1. tetragonal YScCu6 (P4/mmm, No. 123): MACE-MPA-0 (machine-learned potential) average volume per atom 15.4 Å³/atom
2. cubic PdSi2 (Fm-3m, No. 225): HSEsol mean density of states in a window of roughly ±0.4 eV centred on EF 0.225 states/eV per atom
3. tetragonal ScGeTe (P4/nmm, No. 129): PET-MAD-S 1.6 (machine-learned potential) VRH shear modulus G 44.10 GPa, VRH-averaged elastic modulus E 108.3 GPa, C11 129.9 GPa, C12 46.86 GPa, C13 42.11 GPa, C33 87.17 GPa
4. orthorhombic NaCuSe (Cmcm, No. 63): r2SCAN+D3(BJ)-ATM average volume per atom 21.0 Å³/atom [measured: NaCuSe (P4/nmm): volume 19.11 Å³/atom (diffraction)]
5. triclinic CdGa2S3Se (P1, No. 1): SevenNet-l3i5 (machine-learned potential) (remark: without LO-TO splitting) ω_max(Γ) 330 1/cm
6. triclinic Ti4Ta4CrMo (P-1, No. 2), -3.6% biaxial strain parallel to (001): HSE12 theoretical energy gap 0.00 eV
7. monoclinic ScInN2 (P2/m, No. 10): DD-r2SCANH theoretical energy gap 2.69 eV
8. rhombohedral ThCdNAs (R-3m, No. 166), +0.75% [11-20] uniaxial strain: GGA-PBEsol theoretical direct gap Eg,dir 0.572 eV
9. tetragonal YZrIr2Al (I-4m2, No. 119): MACE-MPA-0 (machine-learned potential) VRH shear modulus G 25.19 GPa, VRH-averaged elastic modulus E 71.01 GPa, C11 141.0 GPa, C12 118.0 GPa, C13 116.6 GPa, C33 217.8 GPa
10. tetragonal Ca8Zn3Ag (P422, No. 89): r²SCAN average volume per atom 31.0 Å³/atom
11. tetragonal SiC (P4_2/mnm, No. 136): GGA-PBEsol structural energy difference relative to the P63mc form 90.75 meV atom⁻¹
12. TaInSeCl4 (C2): GGA-PBEsol (remark: without LO-TO splitting) ω_max(Γ) 356 1/cm
13. Sn2PbC (I-42d): LDA formation energy per atom 0.69 eV atom⁻¹
14. monoclinic InGa2P2Bi (Cm, No. 8): HSE theoretical energy gap 0.30 eV
15. triclinic ZnAl2SeTe3 (P1, No. 1), -0.75% [001] uniaxial strain: HSE theoretical energy gap 2.46 eV
16. trigonal Mg2Pd3Ga (P-3m1, No. 164): r²SCAN mean density of states in a window of roughly ±0.2 eV centred on EF 0.371 states/eV per atom, isotropically averaged Drude plasma energy 7.207 eV, bare in-plane plasma frequency ωp,ab 7.309 eV, intraband plasma frequency ωp (E ∥ c) 7.000 eV, direction-averaged ρλ 8.855 10⁻¹⁶ Ω m², in-plane ρ0 × λ (⊥ c) 8.551 10⁻¹⁶ Ω m²